Bi4SnSiO10 (Cm) by LAK (remark: doubtful) → electron effective mass 0.63 electron masses
Tl2ReCl2Br4 (C2/m) by PET-OMat-S (machine-learned potential) (remark: not the ground state) → volume 31.9 Å³ per atom
Cu3Sn, (001) film, about 10 Å thick, with Al for the outermost Sn by PBEsol → work function 4.61 eV
YScAs (P4/nmm), (101) face, 7.2 Å film by r²SCAN → mean distance to the nearest neighbour 2.818 Å, distance between the film's outermost nuclei 5.665 Å, shortest distance between two atoms 2.726 Å
wolframite-type ScNbO4, Bi on the Nb site, 1 in 4 by PBEsol → substitution energy 6.92 eV
CrRu5Si4 (P4/mmm) by LDA (remark: not the ground state) → density of states within about 0.2 eV of the Fermi level 0.424 states/eV per atom, largest spin moment on one atom 0.529 μB
Yb3AuIn3Ge2 (P-62m) by HSE06 → calculated band gap 0.00 eV; vs lab value: band gap 0 eV (metallic, no gap)
NaLi2AcP2 (P-3m1), neutral antisite Li on the Na sublattice, 54-atom cell by r²SCAN → mean outward shift of the defect site's first shell of neighbours -0.043 Å, largest shift of a host atom 0.055 Å
BaCaMo2O8 (I-4) by HSE06 → density 4.578 g/cm³, mean distance to the nearest neighbour 1.906 Å, lattice constant a 5.455 Å, lattice constant c 12.12 Å, mean distance from Ba to its 8 nearest neighbours 2.701 Å, mean distance from Ca to its 8 nearest neighbours 2.576 Å
TlPS3 (Immm), (110) face, 10.2 Å film by HSE06 → electron affinity 3.35 eV
Th4Cu3AgAs4O4 (I-42m) by PBEsol → volume 16.5 Å³ per atom
FePt (C2/m) by PBEsol+DMFT → calculated band gap 0.00 eV; vs lab value: FePt (P4/mmm): band gap 0 eV (metallic, no gap)
Ca2Mg3La (P4/mmm) by MACE-MPA-0 (machine-learned potential) (remark: without LO-TO splitting) → highest zone-center phonon 198 cm⁻¹
SnAg2InBi (P3m1) by r2SCAN+D3(BJ)-ATM → formation energy 0.07 eV per atom
SbFeO2F2 (C2/c), As on the O site, 1 in 12 by r²SCAN (remark: doubtful: the moment doesn't fit the electron count, so bands are partly filled on this k-mesh) → net spin moment of the cell 0.818 μB, largest spin moment on one atom 3.961 μB
CaMg2Cu2 (C2/m), neutral B interstitial, 45-atom cell, from the pure elements by PBEsol → formation energy 1.34 eV
ZrFe4Si2 (P42/mnm), (001) face, 7.3 Å film by HSE06 → work function 4.51 eV
Sc5As4S (I4/m) by r2SCAN+SOC → density of states within about 0.4 eV of the Fermi level 0.237 states/eV per atom
Ge7C (P-43m), neutral Ge vacancy (next to 4 Ge), 32-atom cell, C-rich by PBEsol → formation energy 1.54 eV
Zr4RuRh (P4/mmm), neutral antisite Zr on the Rh sublattice, 24-atom cell, from the pure elements by HSE06 (remark: doubtful: it includes the strain energy of another functional's geometry) → formation energy 3.24 eV
Ta2Mo3 (R-3m), (0001) surface, 4.6 Å film by HSE12s → density of states within about 0.2 eV of the Fermi level 0.853 states/eV per atom
SnGe3S2Se2 (R3m), (11-20) face, 9.8 Å film by HSEsol → calculated band gap 0.84 eV
Sc3MoN4 (P2/c), (010) surface, 12.4 Å film by HSE12 → ionization energy 2.06 eV
YIrPtSi2 (P4/nmm), neutral Si vacancy (5-fold site), 40-atom cell by r2SCAN+SOC → density of states within about 0.4 eV of the Fermi level 0.335 states/eV per atom